First-principles data

[PET-OMat-S (machine-learned potential)] tetragonal Ta7Fe (I4/mmm, No. 139): volume = 17.3 A^3/atom
[HSE06] orthorhombic ordered Au2Al0.5Ga0.5 (Pmc21, No. 26): volume = 16.8 A^3/atom
[PBEsol] Mn3FePd4 (P4/mmm) (remark: not the ground state): volume = 14.1 A^3/atom
[PBEsol] Fr2KScCl6 (Fm-3m): volume = 32.0 A^3/atom
[r2SCAN] monoclinic Ba2La2O5 (P21/c, No. 14), (001) biaxial strain, ε = +1.5%: volume = 18.4 A^3/atom
[vdW-DF2] NbGe2 (I4/mmm): volume = 18.2 A^3/atom
[HSE06+D3(BJ)] trigonal HfVSn2S8 (P3m1, No. 156), ferromagnetic: volume = 20.5 A^3/atom
[PET-OMat-S (machine-learned potential)] tetragonal Ti6MoFe (I4/mmm, No. 139): volume = 15.9 A^3/atom
[MACE-MPA-0 (machine-learned potential)] tetragonal Y4AuCd (P4/mmm, No. 123): volume = 28.0 A^3/atom
[r2SCAN+rVV10] hexagonal ScRhGe (P-62m, No. 189), +1.6% axial strain in the [11-20] direction: volume = 16.4 A^3/atom
[rev-vdW-DF2] cubic Y2AuZn (Fm-3m, No. 225): volume = 22.6 A^3/atom
[PET-OMat-S (machine-learned potential)] hexagonal SrCuSn (P63/mmc, No. 194): volume = 27.5 A^3/atom
[MACE-MPA-0 (machine-learned potential)] Sn3CdS4 (Pm-3m): volume = 24.1 A^3/atom
[PBEsol] orthorhombic NaCuSe (Cmme, No. 67), (001) biaxial strain, ε = +2%: volume = 24.2 A^3/atom [experiment: unstrained NaCuSe (P4/nmm): volume 19.11 Å³/atom (diffraction)]
[r2SCAN] Sc3TaCo4 (P4/mmm): volume = 14.9 A^3/atom
[PBEsol] hexagonal Y3FeIn5 (P-62m, No. 189) (remark: not the ground state): volume = 23.0 A^3/atom